Computed values

Formula, Symmetry, Case, observed, Theory, Mean atomic volume [Å3/atom]
CuAu-type In₀.₅Ga₀.₅P, -, -, -, DFT (LDA), 22.0
In3NPAs, P3m1, +3% biaxial strain in the (0001) plane, -, DFT-PBE, 24.8
hexagonal Co₆TaGe₆, P6/mmm, -2% uniaxial strain along [1-100], -, MACE-MPA-0 (machine-learned potential), 12.9
hexagonal WSiC₂, P6₃mc, -1.5% biaxial strain in the (0001) plane, -, PET-OMat-S (machine-learned potential), 11.5
orthorhombic SnTiHf₂O₈, Immm, +0.75% uniaxial strain along [010], -, SevenNet-l3i5 (machine-learned potential), 12.3
rock-salt ScN, Fm-3m, +0.8% biaxial strain in the (001) plane, unstrained ScN (Fm-3m): volume 10.94 Å³/atom (diffraction), SCAN, 11.5
trigonal In₄Cu₇Pd, P3̄m1, -, -, DFT-r2SCAN, 15.0
CdZn3S4, P3m1, +2.4% uniaxial strain along [1-100], -, Stillinger-Weber (force field), 21.1
monoclinic Cu₅Ni, C2/m, -0.75% biaxial strain in the (001) plane, -, EAM (force field), 11.6
trigonal Al₂GaScN₄, P3m1, -0.75% biaxial strain in the (0001) plane, -, PET-MAD-S 1.6 (machine-learned potential), 11.5
anatase HfO₂, -, -, HfO2 (P21/c): volume 11.53 Å³/atom (diffraction), DFT-r2SCAN, 13.8
monoclinic W₆Ta, C2/m, -1.2% biaxial strain in the (001) plane, -, CHGNet 0.3.0 (machine-learned potential), 16.3
rhombohedral Tl₈C₄Te₂SeS, R3m, -2% biaxial strain in the (11-20) plane, -, DFT-PBEsol, 24.4
In6Se7, P21/m, -, In6Se7 (P21): volume 25.55 Å³/atom (diffraction), PET-MAD-S 1.6 (machine-learned potential), 26.3
monoclinic GaAl₇CaBa, P2, -1% biaxial strain in the (010) plane, -, SevenNet-l3i5 (machine-learned potential), 22.4
La3FeAl2O9, P4/mmm, -, -, CHGNet 0.3.0 (machine-learned potential), 11.5